Simulation summary

According to rev-vdW-DF2, 2H-plumbous iodide ((0001) in-plane biaxial strain of +1.5%) has a strain normal to the (0001) plane of -1.476 %.
At the HSE06@PBE level, zinc-blende MgSe (space group F-43m) shows a calculated band gap of 3.55 eV. In experiments on it, the band gap is 4.05 eV (zinc blende, 300 K).
At the CHGNet 0.3.0 (machine-learned potential) level, ordered Ga0.25Al0.75N (space group #115) ((110) biaxial strain, ε_∥ = -3.6%, ε_⊥ = 0) (remark: without LO-TO splitting) shows a top optical phonon of 786 cm⁻¹.
At the LDA level, vanadium(IV) selenide (space group #164) (using the HfSe2 cell parameters) shows a lowest optical phonon at the zone centre (negative if imaginary) of -42.48 cm⁻¹.
According to GW (G0W0@PBE), rock-salt SrTe (space group Fm-3m) has a calculated smallest direct gap of 3.796 eV. Experiment gives SrTe (Fm-3m) a smallest direct gap of 3.6 eV (optical spectroscopy).
At the LDA level, tetranickel nitride (space group #221) shows a net moment of 0.24 μB per atom.
At the PBEsol level, Hg4SnSeTe4 (space group #160) shows a density of 9.311 g/cm³, a mean distance to the nearest neighbour of 2.956 Å, a lattice constant a of 4.217 Å, a lattice constant c of 52.47 Å and a mean distance from the Hg site to its 6 nearest neighbours of 2.991 Å.
At the PET-OMat-S+D3(BJ) (machine-learned potential) level, BiScSe2Te (space group #160) shows a shear modulus (Hill average) of 22.97 GPa, a Young's modulus (Hill average) of 58.38 GPa, an elastic constant C11 of 79.28 GPa, an elastic constant C12 of 22.37 GPa, an elastic constant C13 of 26.62 GPa and an elastic constant C33 of 72.11 GPa.
At the WC level, BiRuFe2O6 (bismuth ruthenium iron oxide) (space group #146) shows a net moment of 0.10 μB per atom.
According to PBEsol, TiZr2SiO8 (space group #35) (remark: without LO-TO splitting) has a top optical phonon of 812 cm⁻¹.
At the PBEsol level, scheelite-type strontium tungsten oxide (+2.4% [001] uniaxial strain) shows a lattice constant a of 5.389 Å, a lattice constant c of 12.13 Å, a density of 6.327 g/cm³, a mean distance to the nearest neighbour of 1.930 Å, a shortest distance from W to its first shell of neighbours of 1.798 Å and a longest distance from W to its first shell of neighbours of 1.798 Å. Measurements on unstrained SrWO4 (scheelite, I41/a) find a = 5.419, c = 11.955 Å (303 K, X-ray powder diffraction) and a density of 6.35 g/cm³ (calculated from X-ray cell).
At the Stillinger-Weber (force field) level, ordered Hg0.5Zn0.5S (space group #156) (using the HgZnSe2 cell parameters) shows a lowest optical phonon at the zone centre (negative if imaginary) of 77.93 cm⁻¹.